Calculated properties

| Crystal | Space group | System | Functional | Result | experiment |
|---|---|---|---|---|---|
| Ge₃Si₂C | P3m1 | biaxially strained by +1% in the (101̄0) plane | DFT (r2SCAN) | lattice constant c 18.67 Å; density 4.288 g/cm³; mean distance to the nearest neighbour 2.194 Å; shortest distance from Ge to its first shell of neighbours 2.032 Å; longest distance from Ge to its first shell of neighbours 2.485 Å; strain normal to the (10-10) plane -0.531 % | - |
| C₁₀H₁₄O₄Pt | P1̄ | at 2 gigapascals | r²SCAN+D3(BJ) | lattice constant c 7.691 Å; density 2.756 g/cm³; mean distance to the nearest neighbour 1.171 Å; shortest distance from Pt to its first shell of neighbours 1.980 Å; longest distance from Pt to its first shell of neighbours 1.983 Å; change in volume -10.34 % | C10H14O4Pt (P-1): a = 5.724, b = 7.075, c = 7.942 Å (single crystal, 200 K, single-crystal X-ray diffraction, on the paper's own axes) |
| HfMoN₂ | P6̄m2 | biaxially strained by -2.25% in the (101̄0) plane | DFT (r2SCAN) | lattice constant c 9.993 Å; density 11.57 g/cm³; mean distance to the nearest neighbour 2.172 Å; shortest distance from N to its first shell of neighbours 2.121 Å; longest distance from N to its first shell of neighbours 2.369 Å; strain normal to the (10-10) plane 2.880 % | - |
| ErCoC | P4₂/mmc | +0.8% [100] uniaxial strain | DFT (PBEsol) | lattice constant c 6.655 Å; density 9.210 g/cm³; mean distance to the nearest neighbour 2.012 Å; shortest distance from C to its first shell of neighbours 1.789 Å; longest distance from C to its first shell of neighbours 1.804 Å; mean transverse strain -0.180 % | - |